formula	symmetry	functional	remark	volume [Å³ per atom]	measured
Cu2SiS2Se	Imm2	DFT-r2SCAN	-	18.5	-
TiMnO4	P2/c	DFT-PBEsol	not the ground state	9.6	-
MnPd4Cu4	I4/mmm	MACE-MPA-0 (machine-learned potential)	-	13.9	-
NpO2F2	R-3m	r²SCAN+rVV10	-	14.9	-
Mn3V2PtC2	Cm	MACE-MPA-0 (machine-learned potential)	-	10.8	-
TiRu4Si3	Pmmm	MACE-MPA-0 (machine-learned potential)	-	12.9	-
Zr3Ni4Bi2Sb2	I-42m	DFT-r2SCAN	-	20.8	-
AgGeSiP3	P1	DFT-HSE06	-	20.1	-
Y3Ag2PdSi2Ge	Amm2	PET-OMat-S (machine-learned potential)	-	20.0	-
ScAuSnS2Se	Cmcm	DFT-r2SCAN	-	23.3	-
Ca2Pd2Bi	C2/c	MACE-MPA-0 (machine-learned potential)	-	24.0	-
Ba2Au4SiGeS4Se4	P2	DFT-r2SCAN	-	26.6	-
Ti2MoPd	Fm-3m	DFT-PBEsol	-	15.0	-
VWIr2	Imma	DFT-HSE06	-	14.2	-
Fe4Pt2Ni	I4mm	SevenNet-l3i5 (machine-learned potential)	-	12.1	-
MgSc2N	P6_3/mmc	DFT-PBEsol	-	17.4	-
NaLiZnTe2	P3m1	PET-MAD-S 1.6 (machine-learned potential)	-	26.0	-
CaZn2AlSi	Imm2	PET-OMat-S (machine-learned potential)	-	18.7	-
La3Si2C2	I4/mmm	DFT-r2SCAN	-	21.7	-
beta-MoSi2	P6222	DFT-PBEsol	-	13.3	MoSi2 (I4/mmm): volume = 13.42 Å³/atom (diffraction)
CaTaNbRu3	I4/mmm	DFT-PBEsol	-	16.8	-
Gd2Ge2O7	C2/m	rigid-ion Morse (force field)	-	14.7	Gd2Ge2O7 (P1): volume = 13.02 Å³/atom (diffraction)
CdSnO3	Pnma	MACE-MPA-0 (machine-learned potential)	-	12.5	-
Pt3Ga	I4/mcm	DFT-r2SCAN	-	15.0	Pt3Ga (P4/mbm): volume = 14.76 Å³/atom (diffraction)
Mg3ZnLa4Sn4	C2/m	PET-OMat-S (machine-learned potential)	-	28.4	-
In8Bi4SeS3	C222	DFT-HSE06	-	26.8	-
TaCo2	Cmcm	DFT-r2SCAN	doubtful	12.8	TaCo2 (Fd-3m): volume = 12.59 Å³/atom (diffraction)
V2PdNi	Cmmm	r²SCAN+rVV10	-	12.6	-
Ag4Cu3Pd3	Cmmm	DFT-PBEsol	-	14.5	-
KPbBr3	Cmcm	DFT-PBEsol	-	33.9	-
Cs2PtTe2	C2/m	TM	-	37.3	-
PtPd4Ni4	I4/mmm	PET-OMat-S (machine-learned potential)	-	13.5	-